Calculated properties

Within PBE+D3(BJ), Hf2SnSe6 (space group P-3m1) is found to have a calculated electronic band gap of 0.30 eV.

ordered PbS0.5Te0.5 (space group R-3m, No. 166) was studied in PBEsol, where its total energy with respect to the P3m1 structure equals -56.76 meV per atom.

W2O3S3 (space group Cmm2, No. 35) (uniaxially strained by +1% along [010], zero transverse strain) was studied in PBE+D3(BJ), where its strain energy per atom equals 1.083 meV per atom and its uniaxial stress σ (positive in tension) equals 1.574 GPa.

CuPt-ordered Ga0.5Al0.5As was studied in PBE, where its D_calc equals 4.325 g cm⁻³, its average distance from each atom to its closest neighbor equals 2.484 Å, its a equals 4.061 Å, its unit cell dimension c equals 19.89 Å and its mean As-site bond distance (CN = 4) equals 2.486 Å.

ordered SnW0.5Mo0.5S4 (space group Pmm2, No. 25) (biaxial ε_∥ = -4.5%, (100) plane) was studied in rVV10, where its a equals 3.502 Å, its unit-cell edge length b equals 11.21 Å, its unit cell dimension c equals 6.177 Å, its D_calc equals 5.300 g cm⁻³, its average distance from each atom to its closest neighbor equals 2.463 Å and its shortest Sn–neighbor distance in the first coordination shell equals 2.671 Å.

Within AM05, ordered Mg0.2Zn0.8S0.6Se0.4 (space group R3m, No. 160) (uniaxial strain ∥ [1-100]: -1.2%) is found to have a m_h* (harmonic average over directions) of 0.399 mₑ, a strain energy per atom of 0.753 meV per atom and a uniaxial stress σ (positive in tension) of -0.904 GPa.

Within PET-OMat-S (machine-learned potential), ferric phosphate-II (biaxial ε_∥ = -2%, (001) plane) is found to have an atomic volume of 11.0 Å3/atom. In experiments on unstrained FePO4 (P3121), the volume is 13.73 Å³/atom (diffraction).

Within SevenNet-l3i5 (machine-learned potential), PbMgSSe (space group R3m, No. 160) is found to have a bulk modulus B of 53 GPa.

A two-dimensional crystal of ScInSe2Te was studied in r2SCAN+D3(BJ) (remark: doubtful), where its ionization energy equals 5.29 eV.

CaHfCo5Ni5 (space group Cmm2, No. 35) was studied in PET-OMat-S (machine-learned potential) (remark: without LO-TO splitting), where its highest Γ-point phonon frequency equals 351 cm^-1.

Within r2SCAN+SOC, ZnAlC (space group F-43m, No. 216) is found to have a formation enthalpy of 0.81 eV atom⁻¹.

Within PBEsol, Nb2VRe (space group P2/m, No. 10) is found to have a density of states within about 0.2 eV of the Fermi energy of 0.748 states/eV per atom, an average v_F of 5.109 10⁵ m/s, a Hill-averaged shear modulus G_H of 84.63 GPa, a Young's modulus (Voigt–Reuss–Hill average) of 226.6 GPa, a ν_H of 0.339 and a longitudinal wave velocity of the polycrystalline aggregate of 5.539 km s⁻¹.

HgZn3S3Se (space group P3m1) was studied in optB88-vdW, where its m_h* (harmonic average over directions) equals 0.267 mₑ, its Hill-averaged shear modulus G_H equals 22.78 GPa, its Young's modulus (Voigt–Reuss–Hill average) equals 60.74 GPa, its C11 equals 88.69 GPa and its C12 equals 45.90 GPa.

Within PET-OMAD-S (machine-learned potential), TiSn5N8 (space group F-43m, No. 216) is found to have a Hill-averaged shear modulus G_H of 100.1 GPa, a Young's modulus (Voigt–Reuss–Hill average) of 254.4 GPa, a C11 of 291.5 GPa, a C12 of 131.9 GPa and a C44 of 116.4 GPa.

Within PBE, CaPbSn2O6 (space group Pmm2) (remark: doubtful) is found to have a calculated electronic band gap of 1.16 eV.

A two-dimensional crystal of SnSeTe was studied in PBEsol (remark: doubtful), where its work function φ equals 5.30 eV.

Within r2SCAN, Ru2Rh (space group Cmcm, No. 63) (uniaxially strained by -2.4% along [100], zero transverse strain) is found to have a density of states within about 0.2 eV of the Fermi energy of 0.819 states/eV per atom, a strain energy per atom of 15.39 meV per atom and a uniaxial stress σ (positive in tension) of -15.27 GPa.

Within PW91, magnesium silicide (space group Fm-3m, No. 225) is found to have an atomic volume of 21.8 Å3/atom. Measurements on it find a volume of 21.34 Å³/atom (diffraction).

Within rVV10, Mn2PdAu (space group Fm-3m) (remark: not the ground state) is found to have a bulk modulus B of 123 GPa.

Within PBE, B2 nickel monoaluminide (space group Pm-3m, No. 221) (biaxial ε_∥ = -1.6%, (111) plane) is found to have an atomic volume of 11.8 Å3/atom. In the lab, unstrained NiAl (Pm-3m) shows a volume of 11.96 Å³/atom (diffraction).

Within PBE0, ordered InP0.2As0.8 (space group R3m, No. 160) is found to have a calculated minimum direct band gap of 0.921 eV.

Within PBEsol, ordered In0.2Ga0.8N (space group I-4, No. 82) is found to have a lowest zone-centre optic mode frequency (negative when imaginary) of 156.0 cm^-1.

Within PBEsol, Pb2TiNbO6 (space group Amm2, No. 38) is found to have a density of states within about 0.2 eV of the Fermi energy of 0.277 states/eV per atom.

Within CHGNet 0.3.0 (machine-learned potential), hafnium silicate (space group P-3m1, No. 164) (at a pressure of 1 GPa) is found to have an atomic volume of 22.4 Å3/atom. When HfSiO4 (I41/amd) at ambient pressure is measured, the volume is 10.73 Å³/atom (diffraction).